Computed values

| Compound | Symmetry | Case | Functional | Remark | Result | lab value |
|---|---|---|---|---|---|---|
| Al<sub>3</sub>Pd<sub>2</sub>U | #191 | - | DFT-PBEsol | not the ground state | lowest Γ-point phonon frequency excluding acoustic modes (imaginary reported as negative) 94.54 cm⁻¹ | - |
| ClI<sub>5</sub>K<sub>2</sub>Na<sub>4</sub> | #12 | same cell size and shape as Na<sub>4</sub>Ag<sub>2</sub>I<sub>5</sub>Cl | AM05 | - | hole conductivity effective mass (directional harmonic mean) 0.807 m_0 | - |
| CrInPt<sub>2</sub> | #123 | - | MS2 | - | magnetic moment 0.0 μB/atom | - |
| LiLuRhSb | F-43m | on the lattice of LiScRhSb | HISS | - | computed direct band gap 1.530 eV; hole conductivity effective mass (directional harmonic mean) 0.222 m_0 | - |
| C<sub>3</sub>H<sub>5</sub>I<sub>5</sub>NNb | #33 | - | r2SCAN+D3(BJ) | - | ΔH<sub>f</sub> -0.4 eV per atom | - |
| FeTeMoO₆ | P2₁2₁2, No. 18 | - | rVV10 | not the ground state | maximum spin magnetic moment on a single atom 3.438 μB | - |
| Sc2Hf2CoIrCu2 | P-4m2 | - | PET-OMat-S (machine-learned potential) | - | lowest Γ-point phonon frequency excluding acoustic modes (imaginary reported as negative) 48.95 cm⁻¹ | - |
| AlP | #216 | same cell size and shape as AlAs | GW (G0W0@PBE) | - | computed direct band gap 3.206 eV | unstrained AlP (F-43m): smallest direct gap 3.62 eV (experimental value from Madelung's handbook) |